Simulation summary

At the RPBE level, 4H-C shows an energy relative to the diamond cubic phase of 9.06 meV atom⁻¹.
According to PBE+U, Au₂Ir₇Gd₃ (R3̄m) has a maximum site-projected spin moment of 6.900 Bohr magnetons.
At the GFN1-xTB (tight binding) level, PbSi₄C₅ (R3m) shows an electron effective mass m* of 0.43 m_0.
At the PET-MAD-S 1.6 (machine-learned potential) level, ordered ZnS₀.₅Se₀.₅ (P4̄m2) (+3% biaxial strain in the (100) plane, other dimensions held) shows a ΔE vs. the undeformed cell of 17.86 meV atom⁻¹ and a direction-averaged in-plane stress σip (positive for tension) of 4.241 GPa.
According to PBE, GeSi₅ (P3m1) (-1% uniaxial strain along [0001]) has a mean atomic volume of 20.8 Å^3/atom.
At the B3LYP level, TiSrO₃ (Amm2) shows a calculated lowest direct bandgap of 4.356 eV. As measured, TiSrO3 (cubic perovskite) has a smallest direct gap of 3.75 eV (298 K, Gamma-Gamma).
According to PET-OMat-S (machine-learned potential), zinc-blende GaSb (F4̄3m) has a Voigt–Reuss–Hill shear modulus of 29.90 GPa, an E_Hill of 73.63 GPa, a C11 of 73.91 GPa, a C12 of 31.56 GPa, a C44 of 37.68 GPa and a polycrystalline Poisson's ratio ν (Hill average) of 0.231. When it is measured, the shear modulus is 34.2 GPa (isotropic average of measured elastic constants), the Young's modulus is 76 GPa (sphalerite), the C11 is 88.34 GPa (single crystal, 300 K), the C12 is 40.26 GPa (zincblende, 298 K), the C44 is 43.24 GPa (single crystal, 293 K, ultrasonic) and the Poisson's ratio is 0.3 (sphalerite).
According to PBEsol, A15 PtMo₃ (remark: doubtful: the average over energy may be far from the value at the Fermi level itself, and can even change the other way) has a DOS within ~0.2 eV of EF of 1.065 states/eV per atom.
At the PBEsol level, HfTaAl3C4 (P-6m2) (-1.6% uniaxial strain along [1-100]) shows a mean transverse normal strain of 0.445 %.
According to PBEsol, Sn₂PbSrO₆ (I4̄2m) has a mean atomic volume of 13.4 Å^3/atom.
According to PBE, wurtzite GaN (P63mc) (-0.5% biaxial strain in the (0001) plane) has a direction-averaged optical dielectric constant of 5.733 and an orientationally averaged refractive index in the long-wavelength limit of 2.394. Experiment gives unstrained GaN (hexagonal, P63mc) a refractive index of 2.33 (at 1240 nm, at 1 eV). Experiment gives unstrained GaN (wurtzite, P63mc) an electronic permittivity of 5.4.
According to r2SCAN, Zn3S2Se (Cm) has a mean atomic volume of 20.6 Å^3/atom.
According to PBEsol, MoWAl2N4 (P3m1) (+1.5% uniaxial strain along [0001], other dimensions held) has a DOS within ~0.4 eV of EF of 0.581 states/eV per atom, a ΔE vs. the undeformed cell of 4.084 meV atom⁻¹ and a uniaxial stress (tension positive) of 8.121 GPa.
According to PBEsol, SnTiPb₂O₆ (Amm2) has a cell parameter a of 3.990 Å, a lattice parameter b of 7.960 Å, a cell parameter along the c axis of 8.228 Å, a density ρ of 8.602 g/cm3 and an avg. NN distance rNN of 2.042 Å.
According to MACE-MPA-0 (machine-learned potential), Nb₂TaCN₂ (P3m1) has a formation energy per atom of -0.76 eV atom⁻¹.
According to PBE+U, Fe₉GdGe₂ (I4₁/amd) has a maximum site-projected spin moment of 7.040 Bohr magnetons.